Calculations on the Au/Pt(111) surface with VASP (RPBE) yield a centre of gravity of the d band of -3.12 eV, a min. ΔE_ex with the 2nd layer of 0.18 eV, an OH adsorption energy minus the scaling prediction of 0.14 eV and an oxygen reduction overpotential of 0.858 V.
Calculations on the (100) surface of BiHgO2Cl in P21/m with HSE06, with the vacuum from r2SCAN+rVV10 yield an ionization potential from the HSE06 hybrid functional of 7.43 eV and a depth of the HSE06 conduction band edge below the vacuum level at the most stable surface of 4.32 eV.
With r2SCAN meta-GGA, we obtain for Au2BaTh3 in P4/mmm a ΔH_f of -0.49 eV atom⁻¹.
Calculations on Ba2O6PbZr in Fm-3m with r2SCAN meta-GGA yield a net spin moment of 0.00 μ_B/atom.
Calculations on CuGeMg in P4/nmm with r2SCAN meta-GGA yield a ΔH_f of -0.19 eV atom⁻¹.
With r2SCAN meta-GGA, we obtain for GdLa2LuO6 in P21/c a density of 7.71 g/cm³, a ΔE vs. competing phases of 22 meV per atom and a cohesive energy of 7.05 eV atom⁻¹.
Calculations on an ErNi2Si2(103) slab in I4/mmm with BEEF-vdW, on RPBE's structures yield an energy of adsorption E_ad of nitrogen at the BEEF-vdW level of -0.93 eV.
Experiment gives TeTh (Pm-3m) a volume of 28.02 Å³/atom (diffraction). With r2SCAN+rVV10, we obtain for TeTh in P-6m2 a volume of 31.5 Å3/atom.
With VASP (PBEsol with hybrid band edges), we obtain for CuI:Zn (30% CuBr, [Zn] = 10^19.5 cm⁻³, growth temperature 350 °C, anion share 0.6) a log₁₀(p/cm⁻³) of 18.32 and an acceptor depth of 0.176 eV.
Calculations on a GaPt5(11-21) slab in P63/mcm with r2SCAN meta-GGA yield a surface energy per unit area of 1.58 J/m^2.
With r2SCAN+rVV10, we obtain for the (331) surface of Sc2RuAl in Fm-3m a work function of 3.49 eV.
Calculations on YOBr in P4/nmm with an estimate of Ce³⁺'s light (PBEsol ΔSCF and a learned potential's force constants, scaled to measurement) yield an estimated Ce³⁺ 5d→4f emission energy of 3.12 eV.
Calculations on the (001) surface of BaCaSn2 in Pmmn with GGA-PBE yield a work function of 1.74 eV.
Calculations on KAgCa2Cl6 in Pmc21 with r2SCAN+rVV10 yield a net spin moment of 0.00 μ_B/atom.
With rev-vdW-DF2, we obtain for Ag2PdTiO6 in C2/m a density of 5.71 g/cm³ and a ΔE vs. competing phases of 201 meV per atom.
Calculations on ClTeY in Pmmn with vdW-DF-cx yield a density of 4.30 g/cm³ and a ΔE vs. competing phases of 50 meV per atom.
Calculations on the dimerized surface of H3CO–Si–Si–Cl units strained by +2% with VASP (PBE, half hole) yield a left-atom Si 2p core level shift of 0.75 eV.
Calculations on the (0001) surface of TiTc4OsN2 in P-6m2 with r2SCAN meta-GGA yield a surface energy per unit area of 2.88 J/m^2.
With GGA-PBE, we obtain for KNi2P2 in I4/mmm a ΔE vs. competing phases of -25 meV per atom.
Calculations on Rb3Pb2F11 in I4/mmm with r2SCAN meta-GGA yield a ΔH_f of -2.52 eV atom⁻¹.
With r2SCAN+rVV10, we obtain for the (001) surface of Os2TlP2 in I4/mmm a work function of 3.87 eV.
Calculations on GaAs:Be (40% GaP, [Be] = 10^19.05 cm⁻³, growth temperature 850 °C, anion share 0.7) with VASP (PBEsol) yield a supersaturation (μ − μ_sat) of -0.679 eV.
With HSE (33% exact exchange) defect and phase energies in mass action, we obtain for GaP with 45% InP, doped with 10^18.27 cm⁻³ Be, grown at 1000 °C with anion share 0.55 and 10^−1 bar of hydrogen, annealed at 475 °C a supersaturation (μ − μ_sat) of -0.163 eV.
With r2SCAN+U ΔSCF (by force constants at a structure that a learned potential relaxed and DFT didn't), we obtain for Al2LiNaO4 in R-3m a FWHM of the Eu²⁺ emission band at 300 K of 223 meV.